First-principles data

Calculations on intermetallic Mo3Re in P4/mmm with DFT-r2SCAN yield a cell volume per atom of 15 A^3/atom.
With r2SCAN+D3(BJ), we obtain for α-tin(II) oxide (ε_biax = +2.4% in the (001) plane, all other strains zero) a calculated Eg of 0.6 eV. In the lab, unstrained SnO (P4/nmm) shows a band gap of 0.7 eV.
With MACE-MPA-0 (machine-learned potential), we obtain for GaB3As4 in R3m a cell volume per atom of 16 A^3/atom.
With PBE+D3(BJ), we obtain for WMoS3Se in P3m1 a directional harmonic mean hole mass ⟨1/mh*⟩⁻¹ of 0.734 m₀.
Calculations on the hafnium titanium boride HfTiB2 in P2_1/m with PET-OMat-S (machine-learned potential) yield a cell volume per atom of 12 A^3/atom.
Calculations on InNaO in P4/mmm with DFT-PBEsol yield a softest optical mode frequency at q = 0 (negative if unstable) of 91.79 cm-1.
Calculations on a nanosheet of Ge2Sb2S5 with DFT-r2SCAN yield a valence band maximum below the vacuum level of 5.7 eV.
Calculations on a sheet of ScSbSeTe2 with DFT-r2SCAN yield a directional harmonic mean hole mass ⟨1/mh*⟩⁻¹ of 0.252 m₀.
With DFT-PBEsol, we obtain for AlSc2N3 in Immm a cell volume per atom of 10 A^3/atom.
Calculations on NbSTe in R3m with DFT (LDA) yield a density of states within about 0.2 eV of the Fermi energy of 1.054 states/eV per atom and a Fermi velocity averaged over the Fermi surface of 2.093 10⁵ m/s.
With DFT-PBE, we obtain for Ruddlesden-Popper Sr2TiO4 in I4/mmm (+1% biaxial strain in the (110) plane) a static εr of 144. In the lab, unstrained Sr2TiO4 (I4/mmm) shows a static permittivity of 42 (polycrystal, microwave dielectric measurement).
With DFT-r2SCAN, we obtain for the tantalum niobium carbide TaNb5C6 in P-6 a density of states within about 0.4 eV of the Fermi energy of 0.489 states/eV per atom.
With rev-vdW-DF2, we obtain for BaSnCO in P3m1 (remark: without LO-TO splitting) a highest-frequency Γ mode without LO–TO splitting of 474 cm-1.
With DFT-PBEsol, we obtain for InGaNSb in P3m1 a cell volume per atom of 21 A^3/atom.
Calculations on a nanosheet of SnGeSe4 with DFT (LDA) yield a valence band maximum below the vacuum level of 6.1 eV.
With revPBE, we obtain for the gallium aluminum nitride Ga3AlN4 in Cm a ΔEf of -0.5 eV per atom.